First-principles data

Calculations on a neutral F-site vacancy (site 4 of 6) in K2AsHF6 in No. 1 (30-atom cell) with HSE06 yield a calculated widest gap near the Fermi level of 3.190 eV, a calculated gap between filled and empty levels of 2.250 eV, a net spin moment of the cell of 1 μB and a largest spin moment on one atom of 0.164 μB.

Calculations on Zn-site Ga (site 3 of 3) in beryllium cadmium zinc sulfide Be2Cd2Zn3S7 in No. 8 (1 in 6) with HSE06 yield a calculated widest gap near the Fermi level of 2.451 eV and a calculated gap between filled and empty levels of 0.000 eV.

With DD-RSH-CAM, we obtain for Cu2InAlS3Se in P1 a calculated widest gap near the Fermi level of 2.428 eV and a calculated gap between filled and empty levels of 2.428 eV.

Calculations on CaAlSiN3 in No. 4 with evGW0@PBEsol yield a calculated widest gap near the Fermi level of 5.369 eV and a calculated gap between filled and empty levels of 5.369 eV. In the lab, CaAlSiN3 (alloy, Cmc21) shows a band gap of 5.0 eV.

Calculations on In-site Te in indium antimonide InSb in No. 156 (1 in 18) with HISS (remark: doubtful) yield a calculated widest gap near the Fermi level of 0.329 eV, a calculated gap between filled and empty levels of 0.329 eV and a net spin moment of the cell of 1 μB. Experimentally, undoped InSb (ZnS type, F-43m) has a band gap of 0.17 eV (298 K).

Calculations on a neutral H interstitial defect in yttrium scandium tantalum oxide YScTa2O8 in No. 3 (24-atom cell) with PBEsol yield a calculated widest gap near the Fermi level of 3.470 eV and a calculated gap between filled and empty levels of 0.243 eV.

Calculations on In substituting for Tl (next to 2 At and 4 Br) in Tl4Br3At in Cmmm (1 in 16) with LDA yield a calculated widest gap near the Fermi level of 1.544 eV and a calculated gap between filled and empty levels of 1.544 eV.

Calculations on Sc2SiO5 in I41/amd with WC yield a calculated widest gap near the Fermi level of 2.591 eV and a calculated gap between filled and empty levels of 2.591 eV.

Calculations on Hg-site Ni in copper mercury tin sulfide Cu2HgSnS4 in No. 121 (1 in 4) with HSE06 yield a calculated widest gap near the Fermi level of 0.398 eV, a calculated gap between filled and empty levels of 0.000 eV, a net spin moment of the cell of 1.999 μB and a largest spin moment on one atom of 1.258 μB. In the lab, undoped Cu2HgSnS4 (I-42m) shows a band gap of 0.83 eV (powder, UV/Vis/NIR diffuse reflectance).

Calculations on S-site P (site 3 of 3) in In2Sb2S3Te3 in No. 160 (1 in 12) with optB88-vdW yield a calculated widest gap near the Fermi level of 0.235 eV and a calculated gap between filled and empty levels of 0.000 eV.

With rVV10, we obtain for t-ZrO2 a calculated widest gap near the Fermi level of 4.084 eV and a calculated gap between filled and empty levels of 4.084 eV. In the lab, ZrO2 (P42/nmc) shows a band gap of 5.8 eV (tetragonal).

With PBEsol, we obtain for S-site Sb (site 2 of 3) in enargite-type Cu3PS4 (6.25% Sb) a calculated widest gap near the Fermi level of 0.405 eV and a calculated gap between filled and empty levels of 0.000 eV.

Calculations on a neutral Se-site vacancy (next to 2 Au) in strontium gold bismuth selenide SrAuBiSe3 in No. 11 (24-atom cell) with HSE06 yield a calculated widest gap near the Fermi level of 1.049 eV and a calculated gap between filled and empty levels of 1.049 eV.

With DSH, we obtain for Zn6S5Se in No. 21 a calculated widest gap near the Fermi level of 3.755 eV and a calculated gap between filled and empty levels of 3.755 eV.

With r2SCAN, we obtain for a neutral Ga-on-Al antisite defect in indium gallium aluminum nitride InGaAl2N4 in No. 121 (32-atom cell) a calculated widest gap near the Fermi level of 2.283 eV and a calculated gap between filled and empty levels of 2.283 eV.

With mBEEF, we obtain for a neutral Cu interstitial defect in barium molybdenum fluoride BaMo2F8 in No. 71 (33-atom cell) (remark: not the ground state) a calculated widest gap near the Fermi level of 1.357 eV and a calculated gap between filled and empty levels of 1.357 eV.